DFT results

Calculations on GaAlSe2 in P-6m2 with SCAN+rVV10 yield an electron effective mass of 0.56 m₀.
With rev-vdW-DF2, we obtain for ZrTa2SnSe8 in P2/m a mean atomic volume of 24 Å3/atom.
With r²SCAN+rVV10, we obtain for boron monosulfide (BS) in P6<sub>3</sub>mc, no. 186 a DOS within ~0.2 eV of E<sub>F</sub> of 0.311 states/eV per atom and a ΔE (vs. R-3m phase) of 948.4 meV/atom.
Calculations on PdS2O5 in C2/c (-1.2% biaxial strain in the (010) plane) with rev-vdW-DF2 yield a strain energy E<sub>s</sub> of 0.514 meV/atom and an average in-plane stress (σ<sub>xx</sub> + σ<sub>yy</sub>)/2 (tensile > 0) of -0.281 GPa.
With HSE06+D3(BJ), we obtain for C<sub>5</sub>H<sub>5</sub>NO<sub>3</sub>S in P2<sub>1</sub>/c, no. 14 a lowest Γ-point phonon frequency excluding acoustic modes (imaginary reported as negative) of 19.80 1/cm.
Calculations on KBaBi in F-43m, no. 216 with SOGGA yield a mean atomic volume of 47 Å3/atom.
With r²SCAN, we obtain for Ir5Pd in P4/mmm a density of 20.64 g/cm³, a mean NN distance of 2.691 angstrom, a unit-cell parameter a of 2.723 angstrom, a length of lattice vector c of 11.59 angstrom and a ⟨d⟩ from the Ir site to its 12 NNs of 2.719 angstrom.
Calculations on Au2GaTe3 in Cc with LDA (remark: doubtful: it includes the strain energy of another functional's geometry) yield an E<sub>form</sub> of 0.1 eV atom⁻¹.
Calculations on K3AuS2 in R32 with MACE-MPA-0 (machine-learned potential) yield a lowest Γ-point phonon frequency excluding acoustic modes (imaginary reported as negative) of 31.30 1/cm.
With SevenNet-l3i5 (machine-learned potential), we obtain for RuPt<sub>2</sub>PdSi<sub>4</sub> in Pm, no. 6 a Hill shear modulus of 39.50 GPa, a Young's modulus (Voigt–Reuss–Hill average) of 109.4 GPa, a Poisson's ratio (Hill) of 0.385, a longitudinal acoustic velocity (polycrystalline average) of 4.641 km/s, a shear sound speed (polycrystalline) of 2.007 km/s and a Debye temperature from elastic constants of 273.5 K.
With rev-vdW-DF2, we obtain for TiReSe<sub>2</sub>Te<sub>2</sub> in C2/m, no. 12 a mean atomic volume of 23 Å3/atom.
Calculations on Ba<sub>8</sub>Cu<sub>3</sub>Au<sub>3</sub>Zn<sub>2</sub> in P1, no. 1 with PET-OMat-S (machine-learned potential) yield a B<sub>0</sub> of 22 GPa.
Calculations on Rb<sub>2</sub>NaZnF<sub>6</sub> in Fm-3m, no. 225 with LDA yield a DOS within ~0.2 eV of E<sub>F</sub> of 0.855 states/eV per atom.
Calculations on Heusler LuNi2Sn in Fm-3m with CHGNet 0.3.0 (machine-learned potential) yield a mean atomic volume of 16 Å3/atom. Experiment gives it a volume of 15.97 Å³/atom (diffraction).
Calculations on Ca2CdZnO2S2 in P3m1 with HSE06+BSE yield a n(589 nm) with excitonic effects of 2.420.
Calculations on Ba<sub>2</sub>VO<sub>3</sub> in C2/m, no. 12 with GGA-PBEsol yield a ⟨d⟩ from the Ba site to its 6 NNs of 2.659 angstrom.
With HSE06+D3, we obtain for C<sub>9</sub>H<sub>8</sub>ClNO<sub>3</sub> in P-1, no. 2 (remark: doubtful) a reciprocal of the direction-averaged inverse hole effective mass of 6.313 m₀.
With HSE06, we obtain for Cu<sub>4</sub>ZnGa<sub>3</sub> in R-3m, no. 166 (on the lattice of Co4ZnGa3) a DOS within ~0.2 eV of E<sub>F</sub> of 0.147 states/eV per atom.
With HSE06, we obtain for Pd<sub>3</sub>CoPtNi<sub>7</sub> in Pmm2, no. 25 a DOS within ~0.4 eV of E<sub>F</sub> of 0.371 states/eV per atom, a DOS spin polarization near E<sub>F</sub> of -40.09 % and a maximum site-projected spin moment of 2.396 μ_B.
Calculations on Sr<sub>2</sub>Bi<sub>2</sub>O<sub>7</sub> in Imma, no. 74 with r²SCAN yield a unit-cell parameter a of 7.830 angstrom, a b of 10.83 angstrom, a length of lattice vector c of 7.910 angstrom, a density of 6.983 g/cm³ and a mean NN distance of 2.160 angstrom.
Calculations on Sn4Se3Te in Cmmm (-1.2% biaxial strain in the (010) plane) with GGA-PBEsol yield a mean atomic volume of 27 Å3/atom.
Calculations on LiMgFeO<sub>3</sub> in Imm2, no. 44 with r²SCAN (remark: doubtful: two programs disagree under PBEsol) yield a computed electronic band gap of 1.5 eV.
Calculations on LuY<sub>2</sub>Fe<sub>9</sub> in R-3m, no. 166 with SOGGA yield a net magnetization of 1.2 μB/atom.
Calculations on R-13 (CClF<sub>3</sub>) in Cmc2<sub>1</sub>, no. 36 (at 3 GPa) with rVV10 yield a computed electronic band gap of 6.3 eV.